Simulation summary

CsF2, (001)-oriented film, around 11 angstroms thick, outermost fluorine swapped out for bromine by DFT-PBEsol → calculated band gap 0.00 eV
Ir2B3 [P63/mmc, #194], neutral O interstitial defect, periodic cell with 70 atoms by DFT (r2SCAN) (remark: doubtful: the cell, or its vacuum, may be too small for this result) → largest shift of a host atom 0.739 Å
Sc6Sb5Se [C2/m], (010) surface, 12.2 Å film by hybrid DFT (HSE06) → work function 4.11 eV
RbLi2BiCl6 [R-3], (11-20) surface, 13.1 Å film by hybrid DFT (HSE06) (remark: doubtful: it includes the strain energy of another functional's geometry) → surface energy 0.15 J/m2
VWCr2 [P4/mmm, #123], neutral missing vanadium atom, relative to the pure elements, supercell of 32 atoms by r2SCAN-L (remark: doubtful: it includes the strain energy of another functional's geometry) → formation energy 4.50 eV
CuInCrS4 [Imma], neutral Cr interstitial, 28-atom cell by HISS → net spin moment of the cell 14 μB, largest spin moment on one atom 2.945 μB
ScFeCo2C [P4/mmm, #123], Ni at the Co position, substituted fraction x = 1/12 by DFT-PBEsol → lattice constant a 3.763 Å, lattice constant c 3.776 Å, mean distance from the doped site to its 2 nearest neighbours 1.889 Å, change in volume per atom 0.153 %
HfPt2S2Se4 [C2/m, #12] by HSE06+D3 → volume 22.1 Å³/atom
beryllium monoxide (BeO) [P63/m, #176], neutral He interstitial defect, periodic cell with 36 atoms by hybrid DFT (HSE06) → calculated widest gap near the Fermi level 8.741 eV, calculated gap between filled and empty levels 8.741 eV [experimental value: undoped BeO (wurtzite, P63mc): band gap 10.6 eV]
ZrFeNiPd3 [R3m, #160] by DFT (r2SCAN) → formation energy -0.25 eV/atom
HfNi2Si3 [C2/m], neutral Hf interstitial, 48-atom cell, from the pure elements by hybrid DFT (HSE06) (remark: doubtful: it includes the strain energy of another functional's geometry) → formation energy 3.78 eV
RhCo5Ni2 [Pmmn], neutral Ni vacancy, 32-atom cell by DFT (r2SCAN) → mean outward shift of the defect site's first shell of neighbours -0.031 Å, largest shift of a host atom 0.071 Å